HSE predicts that alpha-PbO (space group P4/nmm) has a calculated smallest direct gap of 3.272 eV. Measurements on PbO (P4/nmm) find a smallest direct gap of 2.84 eV (300 K, optical absorption).
LDA predicts that Mo₂SSe₃ (space group #44) has a calculated smallest direct gap of 1.086 eV.
PBEsol+D3(BJ)-ATM predicts that AsSbSe₃ (space group #62) has a calculated smallest direct gap of 0.412 eV.
GGA-PBEsol gives LiMg6GaO8 (space group P4/mmm) a calculated smallest direct gap of 2.847 eV.